DFT results

Pd2PtAu6 [C2/m]; HSE06; calculated bandgap energy 0.00 eV
RbTcBr5 [C2/c]; HSE06; calculated bandgap energy 1.40 eV
Rb2MnU2S6 [C2/m]; HSE06; calculated bandgap energy 2.07 eV
Ba4Si2Te5Se3 [P1]; r2SCAN+rVV10; calculated bandgap energy 1.77 eV
C7H2AgI3O2 [P21/c]; r2SCAN+rVV10; calculated bandgap energy 2.42 eV
fluorite neptunium dioxide; r2SCAN+U; calculated bandgap energy 1.50 eV [experiment: NpO2 (Fm-3m): band gap = 2.85 eV (film, 295 K, optical absorption)]
C12H8O4 [P-1]; r2SCAN+rVV10; calculated bandgap energy 2.49 eV
K2ZnSbH [P21/m]; HSE06; calculated bandgap energy 2.37 eV
Na3PdRh3S8 [R-3m]; HSE06; calculated bandgap energy 1.46 eV
K2Li2PdO4 [C2/m]; r2SCAN; calculated bandgap energy 1.26 eV
KNa5Bi2 [P3m1]; HSE06; calculated bandgap energy 0.26 eV
yttrium trihydride [P63cm]; HSE06; calculated bandgap energy 0.44 eV [experiment: YH3 (P63cm): optical gap = 2.66 eV (at room temperature, by optical transmission, on an epitaxial film)]